Calculated properties

[r²SCAN] Pd8P (101) surface (space group #129): workfunction = 4.7 eV
[r2SCAN+rVV10] CrW3O12 (space group P1), no spin: volume = 12 Å³ per atom
[r²SCAN] double perovskite Ba2MgWO6 (space group Fm-3m): crystal density = 7.20 g cm⁻³, energy above the lowest-energy combination of other phases = -54 meV atom⁻¹, cohesion energy = 6.09 eV/atom
[r2SCAN+rVV10] CeN2H2 (10-1) surface (space group #4): specific surface energy = 0.8 J/m2
[r2SCAN+rVV10] La2CCl2 (space group #71): theoretical energy gap = 0.0 eV
[r²SCAN] ZrK2O3 (space group #63): volume = 18 Å³ per atom; vs experiment: ZrK2O3 (Pnma): volume = 18.20 Å³/atom (diffraction)
[r²SCAN] Ni3Sn-type Ni3Zr (0001) surface, NM calculation: workfunction = 4.6 eV
[r2SCAN+rVV10] Li3SrAlS4 (space group P21/m): net magnetization = 0.0 μB/atom
[PBE with harmonic solubility and trapping] H dissolved in W with a vacancy fraction of 11 ppm at T = 480 °C: log₁₀ of the apparent Sieverts' constant K_S in mol/(m³·√Pa) = -2.84
[PBEsol] InP: the InP(110) surface with 2 O, 1 Si and 2 H added, structure 16cd5a: energy referenced to the starting point = -3.18 eV
[GGA-PBEsol] (111)-oriented germanium strained by +1% and fully capped with CH3 and CN groups in a 2:1 ratio (remark: counted from the hydrogen-terminated face): surface stress change = -0.0169 N/m
[r2SCAN+rVV10] Ga2SeS2 (space group #44): E_f = -0.8 eV/atom
[HSE06] BeZnTe2 (space group #26): E_f = -0.5 eV/atom
[GGA-PBE] ordered Ba0.25Ca0.75Au (space group #13): net magnetization = 0.0 μB/atom
[r2SCAN+rVV10] ScK3Br6 (space group #148): volume = 35 Å³ per atom
[r²SCAN] KAl2SbO6 (space group C2/m): volume = 14 Å³ per atom
[G0W0@r2SCAN, before the exciton] AlScMg2O5 (space group #194): theoretical G0W0 band gap without excitonic effects = 6.49 eV
[PBEsol interface lineup with HSE06 oxide band edges] TiC on 1.8 nm HfO2 and 0.7 nm SiO2, oxygen plane with 1 N, contact plane with 4 Hf: EWF = 3.83 eV
[PBEsol] SiC: 4H-SiC with 3 Cl and 1 Si added, in charge state +2, structure d8e025: energy referenced to the starting point = 0.82 eV
[GGA-PBE] IrCu4Ga (space group Cmmm): crystal density = 11.09 g cm⁻³, energy above the lowest-energy combination of other phases = 44 meV atom⁻¹, cohesion energy = 4.09 eV/atom, DOS at the Fermi level = 0.36 per eV per atom
[GGA-PBE] PtLaGe (110) surface (space group #109): specific surface energy = 0.9 J/m2
[r2SCAN+rVV10] BaGe2H (11-20) surface (space group #156): workfunction = 3.2 eV
[GGA-PBE] Cu (311) surface: workfunction = 4.5 eV; vs experiment: work function = 4.42 eV ((311) face)
[r2SCAN+rVV10] RhSbF8 (001) surface (space group #12): specific surface energy = 0.2 J/m2
[r²SCAN] NaAg3S2 (space group Fd-3m): crystal density = 5.71 g cm⁻³, energy above the lowest-energy combination of other phases = -4 meV atom⁻¹, cohesion energy = 3.06 eV/atom
[r2SCAN+rVV10] Zn2As2S (space group #17): volume = 22 Å³ per atom
[r2SCAN] ZnTe (dopant: Cu, doping density: 10^20.7/cm³, growth: 1000 °C at anion share 1): log10 of the p-type carrier density in 1/cm³ = 20.67, log₁₀ of the concentration of compensating charges in cm⁻³ = 18.09, log₁₀ solid solubility (cm⁻³) = 20.68, thermodynamic supersaturation = 0.0133 eV
[r²SCAN] MgAl2Se4 (space group R-3m): net magnetization = 0.0 μB/atom
[r²SCAN] Pd2YLu (110) surface (space group #225): specific surface energy = 1.1 J/m2
[r²SCAN] Cu4BaAs2 (space group #166): theoretical energy gap = 0.0 eV
[r2SCAN ΔSCF with a full core hole] oxygen-bridged dimer H3C–Si(O)(O)–O–Si–SH at a strain of +1%: O 1s CLS = -0.59 eV, Si 2p chemical shift for the left atom = 2.85 eV, Si 2p core-level shift of the right atom = 1.48 eV
[RPBE] ZnIr3 (100) surface (space group #44): E_ads(N) from RPBE = -0.16 eV, E_ads(O) from RPBE = 0.57 eV, RPBE adsorption energy difference E_ads(N) − E_ads(O) = -0.73 eV